DFT results

Experimentally, Bi2 Mn1 Se4 (C2/m) has an ordered moment of 3.45 μB (single crystal, for Mn, 4.2 K, single-crystal neutron diffraction). Calculations on Bi2 Mn1 Se4 (P-1, no. 2) with LDA+U (remark: not the ground state) yield a highest spin moment of any atom of 4.454 μB. Calculations on Bi1 Mn1 Sb1 Te4 (R3m, no. 160) with PBE+D3(BJ) yield a highest spin moment of any atom of 4.143 μB. With HSE06, we obtain for the neutral zirconium vacancy (VZr) in a sheet of Se6 Ti1 Zr2 (periodic cell with 36 atoms) a highest spin moment of any atom of 0.000 μB. Calculations on substitutional lead on the indium site (PbIn) (site 2 of 2) in Al1 Ga1 In2 O6 (R3, no. 146) (1/8 substitution) with PBE+D3 yield a highest spin moment of any atom of 0.342 μB. Calculations on the (100) surface of ramsdellite MnO2 (Pnma) (18.1 Å film) with LDA (remark: not the ground state) yield a highest spin moment of any atom of 2.356 μB. With HSEsol, we obtain for substitutional tin on the gallium site (SnGa) in Ag2 Ga1 In1 Te4 (I-4, no. 82) (1/5 substitution) a highest spin moment of any atom of 0.088 μB. Calculations on Hf2 N5 Ti2 V1 (Imm2, no. 44) with PBEsol (remark: doubtful) yield a highest spin moment of any atom of 0.295 μB. Calculations on Cl2 H4 Mn1 O2 (C2/m, no. 12) with optB86b-vdW (remark: not the ground state) yield a highest spin moment of any atom of 4.458 μB. With PBE+D3(BJ), we obtain for a 2D slab of Br3 Ti1 (P-1, no. 2) (thickness 1 layer) a highest spin moment of any atom of 0.748 μB. With LDA, we obtain for a sheet of CrI2 (Cmc21) (4 layers) (remark: doubtful) a highest spin moment of any atom of 3.922 μB. With rev-vdW-DF2, we obtain for NiV2O6 (C2/m) a highest spin moment of any atom of 1.487 μB. With PBEsol, we obtain for Hf1 N2 V1(11-20) (P-6m2, no. 187) (8.9 Å slab) (remark: doubtful) a highest spin moment of any atom of 1.048 μB.